Calculated properties

BeHgS3Zn (space group #44) by r2SCAN meta-GGA => onset of strong absorption (10 per μm) 2.753 eV, reflectance at 589 nm 22.41 %, refractive index at 589 nm 2.792, extinction coefficient at 589 nm 0.121, refractive index at 193 nm 2.727, extinction coefficient at 193 nm 1.514
MoP (space group P63/mmc), -1% biaxial strain in the (0001) plane by WC => density of states within about 0.2 eV of the Fermi level 0.427 states/eV per atom, mean Fermi velocity 5.932 10⁵ m/s
Nb2MoO8 (space group Cmm2), +1% biaxial strain in the (001) plane by PET-OMAD-S (machine-learned potential) => volume 14.2 Å³/atom
Al2GeMgO6 (space group #148) by MACE-MPA-0 (machine-learned potential) => bulk modulus 139 GPa
Pt3V (space group #221) by DFT (PBEsol) => formation energy -0.45 eV/atom; vs experiment: Pt3V (I4/mmm): formation enthalpy -110 kJ/mol (direct synthesis calorimetry at 1473 K)
Cd5OTe4 (space group #119), -1.2% axial strain in the [001] direction by r2SCAN meta-GGA => volume 30.1 Å³/atom
ClCsO6Pd (space group #149) by DD-r2SCANH => computed band gap 3.62 eV
PtSn2Te6 (space group #164), (10-10) plane strained biaxially by -3.6%, remaining dimensions unchanged by SOGGA => density of states within about 0.2 eV of the Fermi level 0.481 states/eV per atom
Ni5Ti (space group #65) by TM => density of states within about 0.2 eV of the Fermi level 1.064 states/eV per atom
Ce2GeNi (space group #11) by DFT (PBEsol) => density 8.140 g/cm³, mean distance to the nearest neighbour 2.635 Å, lattice constant a 5.882 Å, lattice constant b 3.898 Å, lattice constant c 7.892 Å, β of the conventional cell 111.9 °
rocksaline MgN2W, (0001) plane strained biaxially by +2%, remaining dimensions unchanged by DFT (PBEsol) => computed band gap 0.69 eV
Au2InBi2 (space group P63/mmc) by DFT (PBEsol) => density of states within about 0.2 eV of the Fermi level 0.347 states/eV per atom
Cd4STe4Zn (space group #160) by Stillinger-Weber (force field) => lowest optical phonon at the zone centre (negative if imaginary) 31.39 cm⁻¹
Be4Se5TeZn2 (space group #156), +0.5% isotropic strain within the (0001) plane by evGW0@r2SCAN => computed band gap 3.45 eV
Cu4Sb5Y2 (space group #139) by r2SCAN+rVV10 => volume 21.3 Å³/atom
Ag2AsCs4Sb (space group #38) by r2SCAN meta-GGA => hole mass (harmonic mean over directions) 1.350 m_e
S2Se2SnTi (space group #8) by r2SCAN+D3(BJ) => volume 23.0 Å³/atom
Sc3PO2 (space group C2/c) by r2SCAN meta-GGA => volume 13.7 Å³/atom
Mn2GaAl (space group P4/mmm) by HSE06 hybrid DFT => density of states within about 0.2 eV of the Fermi level 0.339 states/eV per atom, spin polarisation near the Fermi level -45.33 %, largest spin moment on one atom 3.512 μB
Ti2Ta2N3 (space group I4/mmm) by DFT (PBEsol) => volume 11.1 Å³/atom
Sc2IrNi2Pt (space group C2/c), +3.38% shear strain between [001] and [010] by HISS => computed band gap 0.00 eV
chalcopyrite AgAlSe2, -1.6% axial strain in the [110] direction by DFT (PBEsol) => onset of strong absorption (10 per μm) 2.655 eV, reflectance at 589 nm 26.26 %, refractive index at 589 nm 3.085, extinction coefficient at 589 nm 0.218, refractive index at 193 nm 2.046, extinction coefficient at 193 nm 2.089; vs experiment: unstrained AgAlSe2 (chalcopyrite, I-42d): refractive index 2.47
C10H10Br4N2Pt (space group #12), under +3% shear between [001] and [010] by RS-DDH+SOC => computed smallest direct gap 2.372 eV
SnC2O4 (space group C2/c), -1.5% biaxial strain in the (001) plane by rev-vdW-DF2 => computed smallest direct gap 2.476 eV
N8Si3Sn3 (space group #6) by HSE06 hybrid DFT => computed band gap 3.02 eV
H4O2SSeSi2 (space group #7), at a pressure of 2 GPa by HSE06+D3 => longest distance from Si to its first shell of neighbours 1.471 Å, change in volume -11.38 %
CoLa4N4Pd (space group #65) by HSE03 => largest spin moment on one atom 1.827 μB
Al3C2NTi9 (space group #164) by r2SCAN meta-GGA => volume 14.3 Å³/atom
MnPt (space group #123), +3% isotropic strain within the (100) plane by AM05 => largest spin moment on one atom 3.527 μB; vs experiment: unstrained MnPt (P4/mmm): ordered moment 4.3 μB (for Mn, at room temperature)
Cl (space group #12) by GW (G₀W₀@PBE) => computed band gap 4.34 eV
Ti3NiGe2Si2 (space group Pmm2) by MACE-MPA-0 (machine-learned potential) => volume 14.8 Å³/atom
HfMnPt2 (space group #123) by DFT (PBEsol) => volume 15.3 Å³/atom